Simulation summary

Task: estimate the r2SCAN+U result for CuMn2O4 (space group Imma).
Answer: mean atomic volume 10.7 A^3/atom
As measured, CuMn2O4 (Fd-3m) has a volume of 10.25 Å³/atom (diffraction).

Q: What does r2SCAN meta-GGA give for Ba8PdP (space group C2/m) (no spin)?
A: The mean atomic volume is 55.5 A^3/atom.

Q: What does r2SCAN+U give for LaBiFe2O6 (space group Imm2, orthorhombic)?
A: The mean atomic volume is 12.2 A^3/atom.

Task: estimate the r2SCAN meta-GGA result for Sr6N3H2I (space group P-3m1, trigonal).
Answer: mean atomic volume 22.2 A^3/atom

Task: estimate the r2SCAN meta-GGA result for TiRuBe (space group Pnma, orthorhombic) (ISPIN = 1).
Answer: mean atomic volume 12.8 A^3/atom

Task: estimate the r2SCAN meta-GGA result for LuAgTl (space group P-62m, hexagonal).
Answer: mean atomic volume 22.5 A^3/atom

Task: estimate the r2SCAN meta-GGA result for MnFe2Se4 (space group I222, orthorhombic).
Answer: mean atomic volume 25.6 A^3/atom

Q: What does r2SCAN meta-GGA give for lithium ruthenate (space group C2/m, monoclinic)?
A: The mean atomic volume is 8.7 A^3/atom.

Task: estimate the r2SCAN+U result for Ba8Co8O23 (space group Cm, monoclinic).
Answer: mean atomic volume 13.4 A^3/atom

Q: What does r2SCAN+U+rVV10 give for Be2MnO3 (space group Pbca, orthorhombic)?
A: The mean atomic volume is 8.7 A^3/atom.

Task: estimate the r2SCAN meta-GGA result for Na2Ta3Se9 (space group Imm2, orthorhombic).
Answer: mean atomic volume 26.2 A^3/atom

Task: estimate the HSE06 hybrid DFT result for cesium zinc borate fluoride (space group R32, rhombohedral).
Answer: mean atomic volume 18.4 A^3/atom